Relaxed structures from a DFT study of interstitial Fe in NbO2 (I41/a)

They can include metastable forms and reference structures, such as a clean host or a free molecule. Learned potentials proposed many of the starting structures, and made any amorphous part.

A periodic cell (FeNb32O64, charge +6), relaxed in HSE06 with forces of up to 0.15 eV/Å left:
97
Lattice="-6.8629 -6.8629 -2.9952 -6.8629 6.8629 -2.9952 0 0 -11.981" pbc="T T T"
Nb -12.018 -1.525 -16.684
O -12 0.424 -16.425
O -6.972 -4.994 -14.98
Nb -8.637 -2.039 -15
O -10.088 1.694 -14.991
O -7.084 1.692 -15.008
O -10.668 -1.788 -14.932
Nb -8.582 -5.004 -13.693
Nb -5.099 -1.839 -13.708
Nb -8.591 1.623 -13.66
O -5.166 0.214 -13.577
O -11.994 0.244 -13.47
O -5.185 3.279 -13.511
O -8.63 -0.429 -13.45
O -8.517 3.614 -13.43
O -5.101 -3.804 -13.273
O -8.68 -3.039 -13.272
Nb -5.259 1.711 -12.254
Nb -8.47 5.188 -12.163
O -7.195 -5.101 -12.008
O -10.745 -1.826 -12.005
O -6.503 -1.7 -11.983
O -3.731 -1.727 -12.017
O -7.244 1.617 -11.965
O -9.988 1.709 -11.962
Nb -8.347 -1.611 -11.92
O -3.348 1.778 -11.896
O -6.484 5.185 -11.948
Nb -5.317 -5.207 -11.79
Nb -1.851 -1.726 -11.803
O -8.612 -3.081 -10.554
O -5.125 0.295 -10.631
O -5.124 -3.74 -10.492
O -8.702 -0.355 -10.511
O -1.665 -0.184 -10.516
O -11.946 0.105 -10.503
Nb -8.614 1.739 -10.496
O -8.474 3.793 -10.482
Nb -5.104 5.045 -10.521
O -5.352 3.035 -10.37
Nb -5.084 -1.72 -10.327
O -7.188 -5.123 -9.209
O -6.689 -1.72 -9.107
Nb -5.039 1.382 -9.051
O -10.633 -1.825 -9.011
O -7.143 1.338 -9.005
O -10.019 1.748 -9.042
O -3.128 1.676 -9.003
Fe -7.119 3.294 -9.031
O -6.458 5.194 -8.999
O -3.567 -1.71 -8.924
Nb -5.179 -5.163 -8.81
Nb -8.616 -1.734 -8.839
Nb -5.171 -1.642 -7.678
Nb -8.64 1.792 -7.593
O -5.301 2.97 -7.556
Nb -8.199 -5.214 -7.452
O -5.17 -3.575 -7.5
O -8.542 -3.249 -7.507
O -8.693 -0.207 -7.505
O -1.674 -0.235 -7.544
O -11.96 0.399 -7.508
Nb -1.867 1.774 -7.465
O -8.44 3.855 -7.49
O -5.06 0.396 -7.386
Nb -5.078 5.073 -7.433
Nb -11.999 -1.46 -7.348
Nb -5.268 -5.149 -6.246
Nb -8.424 -1.708 -6.202
O -10.525 -1.67 -5.994
O -3.803 -1.652 -5.991
O -6.539 -1.646 -5.985
Nb -1.968 -1.524 -6.028
O -7.227 1.686 -6.01
O -3.023 1.736 -6.022
O -9.945 1.837 -6.007
O -6.488 5.138 -6.049
O -7.199 -5.136 -5.788
Nb -5.336 1.761 -5.816
Nb -8.491 5.141 -5.771
O -5.088 -3.761 -4.701
O -8.66 -3.072 -4.675
O -5.137 3.13 -4.555
O -8.618 -0.401 -4.45
O -1.628 -0.25 -4.471
O -5.149 0.368 -4.535
O -8.521 3.756 -4.513
Nb -5.157 -1.825 -4.298
Nb -8.595 1.494 -4.316
Nb -8.61 -5.026 -4.24
O -3.529 -1.709 -3.1
O -6.629 5.191 -3.05
Nb -5.046 -4.763 -3.003
O -6.748 -1.864 -2.966
O -3.011 1.705 -3.018
Nb -4.9 1.76 -2.878
O -1.672 -0.307 -1.468

A periodic cell (FeNb32O64, charge +4), relaxed in HSE06 with forces of up to 0.14 eV/Å left:
97
Lattice="-6.8629 -6.8629 -2.9952 -6.8629 6.8629 -2.9952 0 0 -11.981" pbc="T T T"
O -12.035 0.171 -16.49
O -7.06 -5.136 -15.012
O -10.616 -1.71 -15.019
O -10.092 1.644 -14.975
O -7.046 1.781 -15.011
O -6.773 5.044 -14.914
Nb -8.728 -1.732 -14.818
Nb -5.154 -1.491 -13.689
Nb -8.561 1.785 -13.681
Nb -5.143 4.99 -13.702
O -5.153 -3.637 -13.455
O -8.57 -3.239 -13.46
O -8.581 -0.2 -13.452
O -5.158 0.402 -13.519
O -8.77 3.777 -13.453
Nb -12.011 -1.542 -13.352
O -11.99 0.369 -13.388
O -5.125 3.041 -13.316
Nb -5.305 -5.176 -12.192
Nb -8.493 -1.733 -12.179
Nb -1.815 -1.696 -12.191
O -7.209 -5.159 -11.956
O -6.538 -1.725 -12.012
O -3.807 -1.665 -12.021
O -7.213 1.709 -12.033
O -3.251 1.7 -11.984
O -9.941 1.81 -11.976
O -10.479 -1.697 -11.906
O -6.503 5.117 -11.946
Nb -5.308 1.73 -11.758
Nb -8.45 5.145 -11.834
O -5.081 -3.854 -10.6
Nb -12.023 -1.634 -10.64
Nb -1.714 1.546 -10.642
Nb -5.171 -1.803 -10.512
O -1.675 -0.341 -10.504
O -5.241 0.229 -10.516
O -5.158 3.222 -10.48
O -8.545 -3.068 -10.446
O -8.492 -0.377 -10.409
O -11.982 0.361 -10.434
Nb -8.602 -5.077 -10.331
Nb -8.543 1.66 -10.304
O -8.249 3.575 -10.344
Fe -3.587 -3.193 -9.358
O -3.718 -1.366 -9.19
Nb -5.017 1.705 -9.088
O -7.081 -5.052 -9.022
O -6.41 -1.788 -8.981
O -10.614 -1.713 -8.966
Nb -8.755 -1.721 -8.996
O -10.086 1.652 -8.982
O -3.087 1.708 -8.963
Nb -5.107 -4.983 -8.853
O -7.04 1.592 -8.865
O -6.654 5.227 -8.943
Nb -4.942 -1.954 -7.617
Nb -8.582 1.85 -7.632
O -8.51 -3.035 -7.533
O -8.518 -0.449 -7.517
O -1.683 -0.205 -7.501
O -5.071 0.194 -7.499
O -5.175 3.161 -7.486
O -8.585 3.726 -7.521
O -12.073 0.221 -7.413
O -5.361 -3.909 -7.231
Nb -5.293 1.629 -6.266
Nb -1.81 -1.736 -6.169
O -7.236 -5.215 -5.976
O -10.416 -1.755 -6.027
O -6.464 -1.775 -6.037
O -3.765 -1.779 -5.982
Nb -8.407 -1.721 -5.961
O -9.94 1.632 -6.032
O -7.207 1.652 -6.01
O -3.241 1.762 -5.981
O -6.557 5.163 -6.032
Nb -8.449 5.144 -5.866
Nb -11.86 1.704 -5.809
Nb -5.33 -5.219 -5.687
O -5.177 3.038 -4.725
O -5.143 0.389 -4.557
Nb -1.737 1.584 -4.64
O -8.641 3.61 -4.579
O -5.161 -3.76 -4.485
O -8.557 -3.101 -4.535
O -8.524 -0.362 -4.55
O -1.745 -0.293 -4.54
Nb -5.166 -1.532 -4.372
Nb -8.595 -5.082 -4.299
Nb -8.584 1.639 -4.349
Nb -5.167 4.979 -4.265
O -6.667 -1.704 -3.076
O -3.66 -1.705 -3.085
O -3.121 1.824 -3.038
Nb -5.011 2.075 -3.032
O -1.783 -0.187 -1.592

A periodic cell (FeNb32O64, charge +4), relaxed in HSE06 with forces of up to 0.19 eV/Å left:
97
Lattice="-6.8629 -6.8629 -2.9952 -6.8629 6.8629 -2.9952 0 0 -11.981" pbc="T T T"
O -12.012 0.192 -16.495
O -7.049 -5.122 -15.015
O -10.582 -1.722 -14.999
O -7.027 1.757 -15.018
O -10.081 1.674 -14.948
O -6.754 5.086 -14.904
Nb -8.702 -1.743 -14.811
Nb -5.133 -1.497 -13.671
Nb -8.533 1.768 -13.668
Nb -5.118 5.012 -13.709
O -5.13 -3.614 -13.46
O -8.525 -0.221 -13.455
O -12.016 0.298 -13.484
O -5.134 0.407 -13.508
O -8.55 -3.246 -13.439
O -8.66 3.759 -13.443
Nb -11.96 -1.614 -13.31
O -5.135 3.055 -13.315
Nb -5.299 -5.152 -12.187
Nb -8.423 -1.732 -12.166
Nb -1.824 -1.704 -12.177
O -7.203 -5.155 -11.957
O -6.514 -1.716 -12.002
O -3.78 -1.68 -11.993
O -9.927 1.604 -11.996
O -7.202 1.701 -11.989
O -3.234 1.719 -11.988
O -6.454 5.159 -11.987
O -10.464 -1.716 -11.907
Nb -12.012 1.648 -11.917
Nb -5.293 1.699 -11.772
Nb -8.307 5.216 -11.846
Nb -1.698 1.575 -10.65
Nb -12.021 -1.661 -10.635
O -8.631 3.626 -10.584
O -5.133 -3.888 -10.522
O -1.698 -0.328 -10.483
O -5.168 0.232 -10.465
O -5.174 3.23 -10.531
O -8.556 -3.058 -10.448
Nb -5.14 -1.777 -10.416
O -8.527 -0.373 -10.426
O -12.031 0.286 -10.42
Nb -8.618 -5.047 -10.316
Nb -8.57 1.604 -10.3
Fe -3.54 -3.374 -9.316
Nb -4.993 1.737 -9.113
O -7.119 -5.085 -8.986
O -6.561 -1.808 -8.992
O -10.63 -1.722 -8.972
Nb -8.754 -1.73 -8.968
O -3.598 -1.51 -8.966
O -10.101 1.627 -8.99
O -3.087 1.736 -8.969
O -6.662 5.119 -8.966
O -7.058 1.689 -8.942
Nb -5.141 -1.827 -7.605
Nb -8.592 1.863 -7.645
O -8.545 -3.027 -7.516
O -8.517 -0.429 -7.524
O -1.667 -0.163 -7.488
O -12.079 0.27 -7.454
O -5.145 0.266 -7.521
O -5.181 3.144 -7.472
O -8.586 3.734 -7.537
O -5.227 -3.934 -7.351
Nb -1.83 -1.724 -6.192
Nb -5.311 1.658 -6.231
O -7.232 -5.161 -6.009
O -10.421 -1.716 -6.05
O -6.504 -1.726 -5.993
O -3.766 -1.723 -6.009
O -9.936 1.649 -6.032
O -7.22 1.661 -6.002
O -3.265 1.763 -5.967
O -6.562 5.145 -6.035
Nb -8.449 -1.706 -5.94
Nb -8.451 5.143 -5.859
Nb -11.851 1.723 -5.812
Nb -5.32 -5.144 -5.732
O -5.197 3.071 -4.715
O -1.736 -0.312 -4.554
Nb -1.759 1.57 -4.637
O -8.62 3.613 -4.571
O -5.158 -3.729 -4.5
O -8.56 -3.1 -4.54
O -8.541 -0.35 -4.53
O -5.14 0.412 -4.543
Nb -5.144 -1.502 -4.361
Nb -8.584 -5.086 -4.308
Nb -8.585 1.645 -4.336
Nb -5.181 5.026 -4.287
O -6.642 -1.702 -3.066
O -3.64 -1.703 -3.083
O -3.126 1.82 -3.029
Nb -5.013 2.094 -3.023
O -1.753 -0.182 -1.591

A periodic cell (FeNb32O64, charge +3, net moment 1 μB), relaxed in HSE06 with forces of up to 0.15 eV/Å left:
97
Lattice="-6.8629 -6.8629 -2.9952 -6.8629 6.8629 -2.9952 0 0 -11.981" pbc="T T T"
Nb -11.81 -1.736 -16.467
O -12.045 0.229 -16.54
O -7.078 -5.075 -15.012
Nb -8.614 -1.34 -14.973
O -10.21 1.623 -14.996
O -10.563 -1.647 -14.944
O -7.014 1.837 -14.853
Nb -8.509 5.177 -14.768
Nb -8.672 1.482 -13.69
Nb -8.583 -4.946 -13.644
Nb -5.137 -1.577 -13.63
O -12.065 0.301 -13.518
O -4.954 3.073 -13.475
O -8.868 3.573 -13.506
O -5.173 -3.578 -13.383
O -8.563 -2.997 -13.418
O -5.152 0.323 -13.439
Fe -6.893 3.604 -13.425
Nb -12.028 -1.594 -13.267
O -8.568 -0.425 -13.244
Nb -5.321 -5.143 -12.163
Nb -8.573 5.148 -12.17
O -7.187 1.83 -12.068
O -7.257 -5.117 -11.96
O -10.488 -1.736 -11.986
O -3.735 -1.677 -12.004
O -10.014 1.61 -11.973
O -3.202 1.689 -12.022
O -6.504 5.095 -12.016
O -6.503 -1.739 -11.949
Nb -11.909 1.658 -11.813
Nb -5.225 1.688 -11.8
Nb -8.423 -1.813 -11.722
O -8.636 3.721 -10.593
O -5.143 -3.797 -10.48
Nb -4.932 -1.91 -10.527
O -8.54 -0.31 -10.492
O -1.706 -0.143 -10.455
O -5.156 0.193 -10.48
O -5.125 3.241 -10.547
O -8.591 -3.181 -10.426
O -12.047 0.152 -10.415
Nb -8.61 1.8 -10.333
O -6.486 -1.735 -9.209
Nb -5.022 1.723 -9.157
O -7.093 -5.223 -9.053
O -10.57 -1.699 -8.968
O -3.854 -1.709 -8.99
O -10.123 1.744 -8.968
O -7.076 1.775 -8.97
O -3.111 1.757 -8.968
O -6.693 5.091 -8.992
Nb -8.426 -1.722 -8.793
Nb -8.595 1.827 -7.653
Nb -5.147 4.981 -7.68
Nb -11.891 -1.561 -7.628
O -5.235 -3.633 -7.529
O -8.574 -3.332 -7.488
Nb -5.508 -1.588 -7.477
O -1.755 -0.374 -7.52
O -8.595 -0.123 -7.468
O -5.249 0.282 -7.522
O -11.999 0.334 -7.435
O -5.14 3.086 -7.435
Nb -1.747 1.53 -7.349
O -8.572 3.798 -7.342
Nb -8.444 -1.732 -6.267
Nb -5.309 -5.152 -6.171
O -10.608 -1.702 -6.067
Nb -1.946 -1.811 -5.971
O -3.846 -1.738 -6.028
O -3.248 1.621 -6.039
O -7.208 1.739 -5.963
O -7.217 -5.173 -5.95
O -9.97 1.794 -5.94
O -6.485 5.129 -5.936
O -6.518 -1.737 -5.813
Nb -5.313 1.716 -5.808
Nb -11.869 1.785 -5.844
Nb -8.481 5.167 -5.757
O -8.616 -0.35 -4.698
Nb -1.732 1.562 -4.666
O -5.149 -3.758 -4.538
O -8.621 -3.012 -4.488
O -5.16 0.161 -4.536
O -5.086 3.223 -4.469
O -1.693 -0.415 -4.406
O -8.54 3.771 -4.446
Nb -8.578 -4.888 -4.347
Nb -5.127 -1.862 -4.267
Nb -8.586 1.584 -4.266
Nb -4.977 1.675 -3.168
O -6.686 -1.671 -2.991
O -3.592 -1.704 -2.975
O -3.067 1.638 -2.967
O -6.424 5.082 -2.99
O -1.64 -0.32 -1.48

A periodic cell (FeNb32O64, charge +1, net moment 3 μB), relaxed in HSE06 with forces of up to 0.12 eV/Å left:
97
Lattice="-6.8629 -6.8629 -2.9952 -6.8629 6.8629 -2.9952 0 0 -11.981" pbc="T T T"
Nb -11.84 -1.712 -16.655
O -12.075 0.201 -16.426
O -7.065 -5.143 -15.005
O -10.54 -1.635 -14.986
Nb -8.647 -1.369 -14.983
O -10.21 1.617 -15.015
O -7.021 1.825 -14.857
Nb -8.681 1.462 -13.69
Nb -8.574 -4.963 -13.63
Nb -5.136 -1.57 -13.632
O -12.034 0.311 -13.51
O -5.162 0.34 -13.46
O -4.967 3.112 -13.466
O -8.923 3.534 -13.513
Fe -6.946 3.554 -13.469
O -5.183 -3.601 -13.449
O -8.579 -3.047 -13.449
Nb -12 -1.58 -13.313
O -8.566 -0.449 -13.254
Nb -8.51 5.111 -12.2
Nb -5.327 -5.113 -12.129
O -7.196 1.823 -12.052
O -7.249 -5.124 -11.964
O -6.54 -1.756 -11.994
O -10.487 -1.747 -11.994
O -3.806 -1.69 -11.986
O -9.983 1.608 -11.953
O -3.202 1.682 -12.023
O -6.503 5.002 -12.043
Nb -1.886 -1.738 -11.812
Nb -11.9 1.696 -11.784
Nb -5.229 1.708 -11.803
Nb -8.429 -1.8 -11.714
O -5.143 -3.776 -10.478
O -8.533 -0.337 -10.494
O -1.724 -0.211 -10.481
O -5.188 0.18 -10.517
O -5.122 3.241 -10.519
O -8.611 3.786 -10.462
O -8.583 -3.192 -10.424
O -12.034 0.165 -10.412
Nb -5.164 -1.869 -10.31
Nb -8.604 1.914 -10.329
Nb -5.01 1.711 -9.158
O -7.007 -5.209 -9.028
O -10.65 -1.726 -9.02
O -6.695 -1.749 -9.027
O -3.662 -1.716 -8.963
O -7.084 1.726 -8.971
O -3.116 1.719 -8.972
O -6.695 5.175 -9.015
O -10.08 1.713 -8.942
Nb -8.742 -1.721 -8.832
Nb -5.172 -1.575 -7.659
O -1.692 -0.387 -7.673
Nb -5.159 4.995 -7.675
Nb -8.568 1.914 -7.636
O -8.573 -3.273 -7.538
O -8.55 -0.193 -7.497
O -12.001 0.326 -7.478
O -5.193 0.326 -7.495
O -5.192 3.092 -7.498
O -8.578 3.85 -7.451
O -5.13 -3.624 -7.442
Nb -11.969 -1.577 -7.342
Nb -1.737 1.538 -7.259
Nb -8.358 -1.743 -6.252
Nb -5.295 -5.155 -6.148
O -7.198 -5.151 -5.968
O -6.478 -1.754 -5.964
O -10.4 -1.729 -6.03
O -3.725 -1.643 -5.992
Nb -1.845 -1.368 -5.961
O -9.966 1.739 -5.963
O -3.328 1.693 -6.032
O -7.227 1.758 -5.984
O -6.518 5.107 -5.986
Nb -11.866 1.735 -5.82
Nb -5.292 1.722 -5.811
Nb -8.406 5.089 -5.724
O -8.552 -0.372 -4.703
Nb -1.725 1.541 -4.712
O -5.132 -3.769 -4.491
O -8.563 -3.055 -4.488
O -5.193 0.172 -4.521
O -5.134 3.242 -4.49
O -8.57 3.686 -4.421
Nb -8.561 -4.932 -4.347
Nb -5.108 -1.855 -4.302
O -1.696 -0.401 -4.255
Nb -8.583 1.553 -4.264
Nb -4.963 1.695 -3.172
O -6.672 -1.694 -3.006
O -3.601 -1.738 -2.974
O -3.072 1.673 -2.979
O -6.62 5.065 -2.981
O -1.665 -0.346 -1.482

A periodic cell (FeNb32O64), relaxed in HSE06 with forces of up to 0.14 eV/Å left:
97
Lattice="-6.8629 -6.8629 -2.9952 -6.8629 6.8629 -2.9952 0 0 -11.981" pbc="T T T"
O -12.036 0.18 -16.425
O -7.081 -5.155 -15.013
O -10.665 -1.712 -14.985
O -10.147 1.703 -15.031
O -7.089 1.73 -14.966
Nb -8.765 -1.69 -14.796
Nb -5.165 -1.577 -13.71
Nb -8.638 1.902 -13.731
Nb -5.195 4.966 -13.603
O -5.095 -3.654 -13.481
O -8.566 -3.209 -13.504
O -8.537 -0.179 -13.451
O -12.005 0.341 -13.479
O -8.654 3.788 -13.53
O -5.196 0.322 -13.446
O -5.178 3.074 -13.445
Nb -12.062 -1.591 -13.324
O -6.518 -1.921 -12.164
Nb -8.518 -1.717 -12.154
Nb -1.838 -1.714 -12.188
O -7.286 1.917 -12.197
Nb -5.337 -5.148 -12.126
O -7.245 -5.112 -11.99
O -10.484 -1.726 -11.965
O -3.792 -1.729 -12.049
O -9.904 1.646 -11.956
O -3.284 1.717 -11.949
O -6.59 5.162 -11.943
Nb -11.865 1.711 -11.826
Nb -5.333 1.653 -11.741
Nb -5.248 -1.829 -10.618
Nb -8.324 1.642 -10.579
Nb -1.769 1.567 -10.598
O -8.496 -3.047 -10.476
O -1.754 -0.327 -10.525
O -5.232 3.247 -10.53
O -5.216 -3.827 -10.433
O -8.507 -0.387 -10.409
O -11.926 0.182 -10.413
O -8.502 3.597 -10.428
Nb -8.592 -5.008 -10.308
O -4.821 0.164 -10.323
Fe -6.625 0.05 -9.94
O -3.743 -1.817 -9.198
Nb -5.078 1.763 -9.101
O -7.047 -5.159 -8.958
O -9.87 1.696 -8.991
O -3.084 1.84 -9.006
O -6.691 5.217 -8.971
O -10.575 -1.766 -8.914
O -6.419 -1.659 -8.937
Nb -8.703 -1.764 -8.792
Nb -1.745 -1.705 -8.792
O -7.218 1.669 -8.797
Nb -5.164 5.023 -7.661
O -1.727 -0.085 -7.562
O -5.026 -3.631 -7.46
Nb -4.766 -1.584 -7.521
O -8.557 -0.235 -7.458
O -11.977 0.323 -7.504
Nb -8.737 1.887 -7.504
O -8.586 3.769 -7.503
O -8.538 -3.27 -7.386
O -5.029 0.311 -7.435
O -5.182 3.127 -7.416
Nb -12 -1.593 -7.267
Nb -1.856 -1.666 -6.221
Nb -5.312 -5.161 -6.143
Nb -8.376 -1.724 -6.137
O -7.166 -5.153 -5.992
O -6.456 -1.73 -6.033
O -9.981 1.687 -6.016
O -7.232 1.712 -6.021
O -3.271 1.777 -6.004
O -6.529 5.173 -5.998
O -10.496 -1.736 -5.936
Nb -8.425 5.168 -5.852
O -3.796 -1.707 -5.823
Nb -12.009 1.68 -5.786
Nb -5.288 1.708 -5.786
Nb -1.732 1.586 -4.676
O -8.601 3.62 -4.567
O -5.112 -3.818 -4.502
O -8.584 -3.099 -4.487
O -8.585 -0.341 -4.515
O -1.751 -0.307 -4.47
O -5.188 0.185 -4.485
O -5.202 3.246 -4.504
Nb -8.587 1.566 -4.352
Nb -8.644 -4.998 -4.296
Nb -5.18 -1.897 -4.316
O -3.64 -1.74 -3.051
Nb -5.029 1.715 -3.134
O -6.715 -1.727 -3.033
O -3.14 1.714 -2.964
O -6.711 5.141 -2.959
O -1.732 -0.168 -1.55

A periodic cell (FeNb32O64, net moment 2 μB), relaxed in HSE06 with forces of up to 0.15 eV/Å left:
97
Lattice="-6.8629 -6.8629 -2.9952 -6.8629 6.8629 -2.9952 0 0 -11.981" pbc="T T T"
O -12.05 0.175 -16.471
O -7.057 -5.136 -15.039
O -10.66 -1.69 -15.005
O -10.122 1.715 -14.964
O -7.061 1.725 -14.934
Nb -8.756 -1.693 -14.819
Nb -5.166 -1.57 -13.659
Nb -8.598 1.887 -13.651
Nb -5.172 4.976 -13.611
O -8.565 -3.221 -13.491
O -8.608 -0.176 -13.464
O -12.01 0.32 -13.484
O -5.159 0.338 -13.46
O -5.156 3.066 -13.462
O -8.618 3.775 -13.477
O -5.188 -3.622 -13.434
Nb -12.036 -1.583 -13.324
Nb -5.308 -5.183 -12.156
Nb -8.516 -1.711 -12.187
Nb -1.814 -1.724 -12.189
O -3.734 -1.769 -12.06
O -7.207 -5.117 -11.991
O -6.562 -1.631 -11.997
O -9.977 1.682 -11.978
O -7.25 1.731 -12.011
O -3.246 1.742 -12.007
O -10.487 -1.691 -11.919
O -6.558 5.136 -11.944
Nb -11.897 1.659 -11.776
Nb -5.323 1.704 -11.808
Nb -1.714 1.571 -10.662
Nb -5.134 -2.001 -10.561
O -5.107 3.259 -10.56
O -5.142 -3.886 -10.458
O -8.524 -3.052 -10.503
O -1.73 -0.32 -10.516
O -4.918 0.162 -10.523
O -8.612 3.602 -10.508
O -8.525 -0.329 -10.426
O -11.998 0.156 -10.386
Nb -8.573 -4.998 -10.314
Nb -8.666 1.703 -10.323
Fe -6.699 0.015 -9.719
O -3.713 -1.748 -9.151
Nb -4.958 1.79 -9.155
O -7.038 -5.136 -9.001
O -3.04 1.79 -9.004
O -6.691 5.144 -8.996
O -10.599 -1.757 -8.933
O -6.469 -1.807 -8.94
O -10.134 1.701 -8.9
O -7.051 1.812 -8.901
Nb -8.734 -1.812 -8.805
Nb -1.702 -1.673 -8.785
Nb -5.177 5.005 -7.666
O -1.697 -0.077 -7.555
Nb -8.613 1.891 -7.608
O -5.069 -3.636 -7.477
Nb -4.795 -1.603 -7.497
O -8.508 -0.237 -7.527
O -12.037 0.31 -7.482
O -5.1 0.3 -7.548
O -5.128 3.111 -7.451
O -8.612 3.779 -7.521
O -8.553 -3.278 -7.377
Nb -12.013 -1.589 -7.277
Nb -1.863 -1.657 -6.223
Nb -5.323 -5.158 -6.132
Nb -8.382 -1.708 -6.146
O -7.217 -5.162 -5.975
O -10.492 -1.727 -5.957
O -6.472 -1.72 -6.028
O -9.98 1.696 -6.006
O -7.21 1.697 -6.024
O -3.266 1.731 -6.035
O -6.536 5.147 -6.007
Nb -8.432 5.159 -5.86
O -3.819 -1.698 -5.813
Nb -11.898 1.712 -5.808
Nb -5.293 1.704 -5.815
Nb -1.732 1.586 -4.677
O -8.572 3.606 -4.58
O -5.172 -3.781 -4.495
O -8.576 -3.074 -4.505
O -8.579 -0.322 -4.53
O -1.734 -0.311 -4.491
O -5.185 0.183 -4.512
O -5.192 3.236 -4.529
Nb -8.601 -4.991 -4.33
Nb -5.189 -1.881 -4.276
Nb -8.588 1.589 -4.312
Nb -5.022 1.705 -3.167
O -6.721 -1.685 -2.997
O -3.649 -1.714 -3.01
O -3.126 1.71 -2.987
O -6.692 5.105 -2.938
O -1.721 -0.19 -1.542

A periodic cell (FeNb32O64), relaxed in HSE06 with forces of up to 0.10 eV/Å left:
97
Lattice="-6.8629 -6.8629 -2.9952 -6.8629 6.8629 -2.9952 0 0 -11.981" pbc="T T T"
O -12.08 0.204 -16.46
O -7.265 -5.132 -14.959
O -10.632 -1.669 -15.011
O -10.097 1.712 -14.965
O -7.017 1.754 -14.961
Nb -8.728 -1.66 -14.795
Nb -5.189 -1.583 -13.69
O -5.192 0.334 -13.554
Nb -8.548 1.88 -13.643
Nb -5.137 5.011 -13.643
O -8.657 -3.21 -13.531
O -11.999 0.318 -13.485
O -5.12 3.108 -13.525
O -8.588 3.79 -13.485
O -5.188 -3.618 -13.443
O -8.566 -0.163 -13.429
Nb -12.01 -1.611 -13.3
Nb -1.805 -1.73 -12.172
O -3.045 1.657 -12.183
Nb -5.297 -5.14 -12.126
Nb -8.427 -1.71 -12.145
O -7.252 -5.196 -11.996
O -6.547 -1.802 -12.032
O -3.782 -1.649 -12.023
O -9.919 1.723 -11.996
O -7.238 1.768 -11.97
O -6.516 5.12 -11.984
O -10.485 -1.731 -11.941
Nb -5.225 1.729 -11.881
Nb -11.828 1.709 -11.836
Nb -8.433 5.138 -11.793
Fe -3.666 0.136 -11.043
O -5.485 0.118 -10.674
O -5.152 -3.817 -10.503
O -1.769 -0.38 -10.489
O -8.585 -0.349 -10.47
O -12.013 0.176 -10.477
O -5.038 3.223 -10.528
O -8.578 3.624 -10.461
O -8.513 -3.059 -10.45
Nb -8.537 1.566 -10.364
Nb -1.974 1.638 -10.394
Nb -5.142 -1.823 -10.266
Nb -8.527 -4.969 -10.239
Nb -4.971 1.611 -9.237
Nb -12.009 1.687 -9.189
O -10.628 -1.712 -8.986
O -6.686 -1.732 -8.953
O -7.016 1.689 -9.027
O -7.015 -5.154 -8.941
O -3.608 -1.872 -8.932
O -10.079 1.705 -8.928
O -6.677 5.129 -8.944
Nb -8.707 -1.718 -8.806
O -3.015 1.958 -8.791
Nb -8.515 1.861 -7.682
Nb -5.142 4.952 -7.655
Nb -5.142 -1.587 -7.642
O -8.583 -0.168 -7.455
O -1.732 -0.17 -7.517
O -12.047 0.336 -7.474
O -5.074 0.326 -7.492
O -5.141 3.065 -7.506
O -8.569 3.758 -7.484
O -5.168 -3.649 -7.449
O -8.574 -3.248 -7.426
Nb -11.995 -1.577 -7.317
Nb -8.433 -1.691 -6.167
Nb -1.851 -1.7 -6.166
O -7.181 -5.172 -5.974
O -10.472 -1.705 -5.951
O -6.525 -1.715 -5.969
O -3.756 -1.741 -5.957
O -10.001 1.722 -5.976
O -7.18 1.703 -6.015
O -3.21 1.73 -6.006
O -6.507 5.138 -5.996
Nb -5.275 1.71 -5.853
Nb -11.857 1.717 -5.819
Nb -8.419 5.142 -5.837
Nb -1.71 1.57 -4.645
O -8.592 3.606 -4.568
Nb -8.401 -4.957 -4.479
O -5.202 -3.804 -4.498
O -8.58 -3.078 -4.494
O -8.579 -0.306 -4.524
O -1.712 -0.337 -4.471
O -5.125 0.179 -4.541
O -5.126 3.249 -4.548
Nb -5.147 -1.879 -4.341
Nb -8.567 1.589 -4.304
Nb -4.992 1.713 -3.212
O -6.702 -1.707 -3.074
O -3.632 -1.735 -3.019
O -3.055 1.723 -2.968
O -6.667 5.109 -2.979
O -1.683 -0.214 -1.527
